Formula	Symmetry	Case	Theory	Result	expt.
TiGeSi	Fdd2	-	PBE	unit-cell parameter a 4.939 angstrom; lattice parameter b 8.703 angstrom; c-axis length 8.468 angstrom; density 5.423 g/cc; mean nearest-neighbour (NN) spacing 2.596 angstrom; separation of the closest pair of atoms 2.596 angstrom	-
CuPt-ordered In0.5Al0.5P	-	neutral vacant P site (next to 1 Al and 3 In), 28-atom cell	RPBE+D3(BJ)	calculated widest band gap in the vicinity of the Fermi level 1.462 eV; calculated energy of the lowest unoccupied state relative to the highest occupied state 0.000 eV	In0.5Al0.5P (alloy, F-43m): smallest direct gap = 2.69 eV (film, 5 K)